Calculated properties

| Crystal | Symmetry | Functional | Remark | Result | measured |
|---|---|---|---|---|---|
| MnBr₂ | Pnnm | r2SCAN+U | - | maximum local magnetic moment 4.55 μ_B; spontaneous magnetization 0.00 T; energy advantage of parallel spin alignment over the best alternative arrangement -25 meV per magnetic atom | MnBr2 (CdI2 type, P-3m1): ordered moment = 5 μB (for Mn) |
| ZrFe2Ge2 | I4/mmm | DFT-r2SCAN | the magnetic order is undecided | maximum local magnetic moment 2.73 μ_B; spontaneous magnetization 0.00 T; unsigned degree of spin polarisation at EF 0.0 %; energy advantage of parallel spin alignment over the best alternative arrangement -3.7 meV per magnetic atom | - |
| VS | Cmcm | r2SCAN+D4 | - | maximum local magnetic moment 2.21 μ_B; spontaneous magnetization 0.00 T; energy advantage of parallel spin alignment over the best alternative arrangement -352 meV per magnetic atom | - |
| LiNiVF6 | P42nm | DFT-PBE | - | maximum local magnetic moment 1.58 μ_B; spontaneous magnetization 0.00 T; energy advantage of parallel spin alignment over the best alternative arrangement -102.3 meV per magnetic atom | - |
| MnCoP | P-62m | DFT-PBE | - | maximum local magnetic moment 2.66 μ_B; spontaneous magnetization 1.04 T; unsigned degree of spin polarisation at EF 37 %; energy advantage of parallel spin alignment over the best alternative arrangement 91 meV per magnetic atom | MnCoP (Pnma): saturation moment per atom = 1 μB (approximate) |
| Co6OF11 | Amm2 | r2SCAN+U | - | maximum local magnetic moment 2.81 μ_B; spontaneous magnetization 0.06 T; energy advantage of parallel spin alignment over the best alternative arrangement -40 meV per magnetic atom | - |
| CaCu3Pt4O12 | Im-3 | DFT-PBE | - | maximum local magnetic moment 0.51 μ_B; spontaneous magnetization 0.16 T; energy advantage of parallel spin alignment over the best alternative arrangement 1 meV per magnetic atom | - |
| UMn₂B₂ | I4/mmm | DFT-PBE | - | maximum local magnetic moment 0.62 μ_B; spontaneous magnetization 0.01 T; unsigned degree of spin polarisation at EF 39 % | - |
| LiOsMoO₆ | P-42₁m | DFT-r2SCAN | - | maximum local magnetic moment 1.07 μ_B; spontaneous magnetization 0.00 T; energy advantage of parallel spin alignment over the best alternative arrangement -160.9 meV per magnetic atom | - |
| Li₄Fe₂Ti₂O₉ | Cmmm | r2SCAN+U | - | maximum local magnetic moment 3.92 μ_B; spontaneous magnetization 0.00 T; energy advantage of parallel spin alignment over the best alternative arrangement -208 meV per magnetic atom | - |
| olivine FePO₄ | Pnma | r2SCAN+rVV10 | - | maximum local magnetic moment 3.87 μ_B; spontaneous magnetization 0.00 T; energy advantage of parallel spin alignment over the best alternative arrangement -82 meV per magnetic atom | ordered moment = 4.15 μB (for Fe, at 2 K, by neutron diffraction, on a powder) |
| BaSrBiFeO₆ | F-43m | r2SCAN+U | - | maximum local magnetic moment 3.92 μ_B; spontaneous magnetization 0.00 T; energy advantage of parallel spin alignment over the best alternative arrangement -129 meV per magnetic atom | - |
| CeAuSb₂ | P4/nmm | DFT-r2SCAN | - | maximum local magnetic moment 0.86 μ_B | ordered moment = 1.8 μB (for Ce, give or take 0.2, the amplitude of a sinusoidal spin-density wave, at 2 K, by neutron diffraction, on a single crystal) |
| CaFeRh₂B₂ | Cmmm | DFT-PBE | - | maximum local magnetic moment 0.96 μ_B; spontaneous magnetization 0.00 T; unsigned degree of spin polarisation at EF 0.0 %; energy advantage of parallel spin alignment over the best alternative arrangement -13 meV per magnetic atom | - |
| FeOCl | P4₂/m | r2SCAN+rVV10 | - | maximum local magnetic moment 3.58 μ_B; spontaneous magnetization 0.00 T; energy advantage of parallel spin alignment over the best alternative arrangement -325.2 meV per magnetic atom | - |
| NaOsSiO₅ | C2/c | DFT-r2SCAN | - | maximum local magnetic moment 1.11 μ_B; spontaneous magnetization 0.00 T; energy advantage of parallel spin alignment over the best alternative arrangement -222 meV per magnetic atom | - |
| GaCrS₂ | R-3m | DFT-PBE | - | maximum local magnetic moment 2.77 μ_B; spontaneous magnetization 0.48 T; unsigned degree of spin polarisation at EF 89 %; energy advantage of parallel spin alignment over the best alternative arrangement 11 meV per magnetic atom | - |
| GaCrF6 | R-3 | r2SCAN+U | - | maximum local magnetic moment 2.42 μ_B; spontaneous magnetization 0.38 T; energy advantage of parallel spin alignment over the best alternative arrangement 1 meV per magnetic atom | - |
| WMoCl₆ | C2 | r2SCAN+U+rVV10 | - | maximum local magnetic moment 2.12 μ_B; spontaneous magnetization 0.00 T | - |
| Sr₂CoO₂Cl₂ | I4/mmm | DFT-PBE | - | maximum local magnetic moment 2.01 μ_B; spontaneous magnetization 0.22 T; unsigned degree of spin polarisation at EF 81 %; energy advantage of parallel spin alignment over the best alternative arrangement 0.0 meV per magnetic atom | - |
| Na₂NiFeO₄ | Pc | r2SCAN+U | the magnetic order is undecided | maximum local magnetic moment 3.95 μ_B; spontaneous magnetization 0.85 T; energy advantage of parallel spin alignment over the best alternative arrangement 0.0 meV per magnetic atom | - |
| Mn₃Fe₃GeAs₂ | P-62m | DFT-r2SCAN | - | maximum local magnetic moment 3.78 μ_B; spontaneous magnetization 0.00 T; unsigned degree of spin polarisation at EF 0.0 %; energy advantage of parallel spin alignment over the best alternative arrangement -16 meV per magnetic atom | - |
| NaFe₁₁O₁₇ | R3m | r2SCAN+U | - | maximum local magnetic moment 3.95 μ_B; spontaneous magnetization 0.00 T; energy advantage of parallel spin alignment over the best alternative arrangement -251 meV per magnetic atom | - |
| CrVP2S6 | C2 | r2SCAN+rVV10 | the magnetic order is undecided | maximum local magnetic moment 3.28 μ_B; spontaneous magnetization 0.00 T; energy advantage of parallel spin alignment over the best alternative arrangement -171 meV per magnetic atom | - |